rhombohedral Sr2LaTaO6 (space group R-3, no. 148) was studied in MACE-MPA-0 (machine-learned potential), where its formation energy equals -3.3 eV atom⁻¹.
monoclinic Cd3In2GaP3Se3 (space group Cm, no. 8) was studied in r²SCAN+SOC, where its formation energy equals -0.6 eV atom⁻¹.
Within PET-MAD-S 1.6 (machine-learned potential), cubic Cs2LiIrCl6 (space group Fm-3m, no. 225) is found to have a lowest q = 0 optical phonon frequency ν_opt (minus sign if imaginary) of 62.22 cm^-1.
trigonal potassium hexafluorobismuthate (space group P312, no. 149) was studied in HISS, where its electron band mass equals 1.51 m_0.
Within vdW-DF2, rhombohedral La3Au3SbP2H3 (space group R3, no. 146) (remark: without LO-TO splitting) is found to have an ω_max(Γ) of 1126 cm^-1.
Within HSE06, Ta2RhCo (space group P4/mmm) is found to have a calculated bandgap of 0.0 eV.
Within GGA-PBEsol, tetragonal AuCoP (space group P4/nmm, no. 129) is found to have a density of states N(E) averaged over approximately EF ± 0.2 eV of 0.996 states/eV per atom.
tetragonal NaCdPTe4 (space group I-4, no. 82) was studied in r²SCAN, where its electron band mass equals 1.49 m_0.
Within RS-DDH, AsOCl (space group P4/nmm) is found to have a calculated lowest direct bandgap of 3.421 eV.
Within r²SCAN+D3(BJ)-ATM, Sr2SiO4 (space group Fddd) is found to have an electron band mass of 0.43 m_0.
tetragonal V2Sn (space group I4/mmm, no. 139) was studied in r²SCAN (remark: without LO-TO splitting), where its ω_max(Γ) equals 266 cm^-1.
Within r²SCAN, zinc-blende ZnS is found to have an average volume per atom of 20 A^3/atom. When it is measured, the volume is 19.78 Å³/atom (diffraction).
monoclinic Cd2Hg2SSe3 (space group Pm, no. 6) was studied in r²SCAN, where its highest Γ-point phonon frequency of the simulation cell equals 262.3 cm^-1 and its ΔE_mix vs. Pm Cd4SSe3 and Pm Hg4SSe3 equals 4.701 meV/atom.
NaK2OCl (space group P4/mbm) was studied in SevenNet-l3i5 (machine-learned potential) (remark: without LO-TO splitting), where its ω_max(Γ) equals 431 cm^-1.
Within optB86b-vdW, rhombohedral Ba2PdGe (space group R3m, no. 160) is found to have a density of states N(E) averaged over approximately EF ± 0.2 eV of 0.639 states/eV per atom and an avg. Fermi velocity vF of 3.164 10⁵ m/s.
Within HSEsol, VAl (space group Cmcm) is found to have a density of states N(E) averaged over approximately EF ± 0.2 eV of 0.318 states/eV per atom and an avg. Fermi velocity vF of 4.606 10⁵ m/s.
SrPdAg (space group P-6m2) was studied in PET-OMat-S (machine-learned potential), where its formation energy equals -0.4 eV atom⁻¹.
triclinic RbLi2BiBr3Cl3 (space group P1, no. 1) (-1% biaxial strain parallel to (100)) was studied in GGA-PBEsol, where its lowest q = 0 optical phonon frequency ν_opt (minus sign if imaginary) equals 37.92 cm^-1, its relative permittivity εr (electronic contribution, averaged over directions) equals 3.199 and its zero-frequency electronic refractive index (directional average) equals 1.789.
Within GGA-PBEsol, hexagonal ordered Mg0.5Zn1.5Ni (space group P6/mmm, no. 191) is found to have a calculated bandgap of 0.0 eV.
Within r²SCAN, L12 FePd3 (+3% biaxial strain parallel to (110)) is found to have an average volume per atom of 15 A^3/atom.
Within GGA-PBEsol, wurtzite GaN (space group P63mc) is found to have an average volume per atom of 11 A^3/atom. In experiments on GaN (P63mc), the volume is 11.52 Å³/atom (diffraction).
triclinic ordered Si0.75Ge0.25O2 (space group P1, no. 1) was studied in r²SCAN, where its relative permittivity εr (electronic contribution, averaged over directions) equals 2.246 and its zero-frequency electronic refractive index (directional average) equals 1.498.
antiperovskite Sc3InN (space group Pm-3m, no. 221) (-3.6% axial strain in the [110] direction) was studied in r²SCAN, where its calculated bandgap equals 0.0 eV.
Within GGA-PBEsol, RuIr (space group Pmma) is found to have an average volume per atom of 14 A^3/atom.
Within HSE12, SbInO3 (space group Pnma) is found to have a calculated bandgap of 3.3 eV.
Within LDA, PSe2S3F (space group P1) (remark: doubtful: it relaxed to a cell whose proportions differ from the given one's by over 8%) is found to have a hole effective mass (harmonic mean over directions) of 0.567 m_0.
rhombohedral FrScSe2 (space group R-3m, no. 166) was studied in GGA-PBEsol, where its lowest q = 0 optical phonon frequency ν_opt (minus sign if imaginary) equals 52.35 cm^-1, its relative permittivity εr (electronic contribution, averaged over directions) equals 7.239, its zero-frequency electronic refractive index (directional average) equals 2.691 and its refractive index difference ne − no equals -0.224.
Within r²SCAN, InAl3P4 (space group Pmm2) (remark: without LO-TO splitting) is found to have an ω_max(Γ) of 443 cm^-1.
trigonal MgCd5Se4Te2 (space group P31m, no. 157) was studied in PET-OMat-S+D3(BJ) (machine-learned potential), where its bulk modulus B0 equals 46 GPa.
rhombohedral Ni2SnSb (space group R-3m, no. 166) was studied in HSE06 (remark: doubtful: it relaxed to a cell whose proportions differ from the given one's by over 8%), where its average volume per atom equals 17 A^3/atom.
Within HSE06, SrAgZn2Ga (space group Imm2) (on the lattice of SrMgZn2Ga) is found to have a density of states N(E) averaged over approximately EF ± 0.2 eV of 0.489 states/eV per atom.
tetragonal ordered ZnSe0.2Te0.8 (space group I-4, no. 82) was studied in Stillinger-Weber (force field), where its single-crystal elastic constant C44 equals 28.25 GPa, its polycrystalline Poisson's ratio ν (Hill average) equals 0.324, its polycrystalline longitudinal sound velocity equals 4.115 km s⁻¹, its aggregate shear-wave velocity VS equals 2.098 km s⁻¹ and its Debye temperature from elastic constants equals 232.9 K.